Computed values

NbRu2Cu (Fm-3m, #225) by GGA-PBEsol (remark: without LO-TO splitting) → highest optical phonon frequency at Γ 199 cm-1
antiperovskite Sr3SnO (Pm-3m), +2.4% biaxial strain in the (001) plane by GGA-PBEsol (remark: without LO-TO splitting) → highest optical phonon frequency at Γ 267 cm-1
GeSi4 (I-4m2, #119), under 1.5 GPa pressure by r²SCAN (remark: without LO-TO splitting) → highest optical phonon frequency at Γ 510 cm-1
AgCu2SbTe4 (I-42m, #121), under 2 GPa pressure by GGA-PBEsol (remark: without LO-TO splitting) → highest optical phonon frequency at Γ 201 cm-1
BaPdIn (P-6m2, #187) by LDA (remark: without LO-TO splitting) → highest optical phonon frequency at Γ 168 cm-1
Ga3BNAs3 (Pmm2, #25) by GGA-PBEsol (remark: without LO-TO splitting) → highest optical phonon frequency at Γ 602 cm-1
Gd2Si2O7 (C2/m, #12) by HSE06 (remark: without LO-TO splitting) → highest optical phonon frequency at Γ 1071 cm-1
Cd3Hg2S4Te (Imm2), -3% biaxial strain in the (100) plane by GGA-PBEsol (remark: doubtful: it relaxed to a cell whose proportions differ from the given one's by over 8%; without LO-TO splitting) → highest optical phonon frequency at Γ 286 cm-1
Al2Ga2SbAs3 (Pmm2, #25), +1.5% (001) biaxial strain by HSE06 (remark: without LO-TO splitting) → highest optical phonon frequency at Γ 370 cm-1
Ga2Te3 (I41md, #109), +1.5% (001) biaxial strain, out-of-plane dimension fixed by r²SCAN (remark: without LO-TO splitting) → highest optical phonon frequency at Γ 249 cm-1
Sn5Se7 (C2/m, #12) by SevenNet-l3i5 (machine-learned potential) (remark: without LO-TO splitting) → highest optical phonon frequency at Γ 174 cm-1
KF (Fm-3m), -1.6% biaxial strain in the (111) plane by GGA-PBEsol (remark: without LO-TO splitting) → highest optical phonon frequency at Γ 194 cm-1; vs measured: unstrained KF (Fm-3m): highest zone-centre phonon = 185.8 cm⁻¹
NbMoRh2Al4 (P-4m2, #115) by GGA-PBEsol (remark: without LO-TO splitting) → highest optical phonon frequency at Γ 393 cm-1
NaInZrF6 (P312, #149), at the lattice parameters of NaInTiF6 by r²SCAN (remark: without LO-TO splitting) → highest optical phonon frequency at Γ 575 cm-1
Ag2HgSnS3Se (Cm, #8) by GGA-PBEsol (remark: without LO-TO splitting) → highest optical phonon frequency at Γ 321 cm-1
cubic Li3Sb, shear strain of +1.2% between the [110] and [001] directions by GGA-PBEsol (remark: without LO-TO splitting) → highest optical phonon frequency at Γ 351 cm-1
TiNbNi2Zn2 (P-3m1, #164), under 10 GPa pressure by PET-OMAD-S (machine-learned potential) (remark: without LO-TO splitting) → highest optical phonon frequency at Γ 350 cm-1
Mg2AgGaTe4 (I-42m, #121) by r²SCAN (remark: without LO-TO splitting) → highest optical phonon frequency at Γ 259 cm-1
L12 TiPt3 (Pm-3m), +2% uniaxial strain along [111] by PET-OMat-S (machine-learned potential) (remark: without LO-TO splitting) → highest optical phonon frequency at Γ 174 cm-1
Sn4CdSTe4 (R3m) by PET-OMat-S (machine-learned potential) (remark: without LO-TO splitting) → highest optical phonon frequency at Γ 177 cm-1
L12 Fe3Ga (Pm-3m) by HISS (remark: without LO-TO splitting) → highest optical phonon frequency at Γ 284 cm-1
Hf2TiS6 (P-3m1), -2% biaxial strain in the (0001) plane by HSE06+D3 (remark: without LO-TO splitting) → highest optical phonon frequency at Γ 396 cm-1
NiAg3 (Pmmm, #47) by HSE06 (remark: without LO-TO splitting) → highest optical phonon frequency at Γ 195 cm-1
Ca2AuBi (Fm-3m, #225), -2.25% (001) biaxial strain by HSE06 (remark: without LO-TO splitting) → highest optical phonon frequency at Γ 186 cm-1
Cs2SrF4 (I4/mmm, #139), +1% (001) biaxial strain by HISS+SOC (remark: without LO-TO splitting) → highest optical phonon frequency at Γ 340 cm-1
AgCu5 (P4/mmm), at 5 GPa by r²SCAN (remark: without LO-TO splitting) → highest optical phonon frequency at Γ 263 cm-1
Cd3ZnSe3Te (Pm, #6), -0.8% (010) biaxial strain by Stillinger-Weber (force field) (remark: without LO-TO splitting) → highest optical phonon frequency at Γ 304 cm-1
HfTiO4 (P-421m) by r²SCAN (remark: without LO-TO splitting) → highest optical phonon frequency at Γ 809 cm-1
CuO (P42/mmc, #131) by GGA-PBEsol (remark: without LO-TO splitting) → highest optical phonon frequency at Γ 540 cm-1; vs measured: CuO (monoclinic (tenorite), C2/c): highest zone-centre phonon = 625 cm⁻¹ (powder, 300 K, Raman spectroscopy)
HfW2Si6 (C222, #21) by GGA-PBEsol (remark: without LO-TO splitting) → highest optical phonon frequency at Γ 423 cm-1
ScBrI2 (C2/m) by BEEF-vdW (remark: without LO-TO splitting) → highest optical phonon frequency at Γ 242 cm-1
Cu2TeBr6 (R-3, #148), -1.2% uniaxial deformation along [1-100] by r²SCAN+D3(BJ) (remark: without LO-TO splitting) → highest optical phonon frequency at Γ 209 cm-1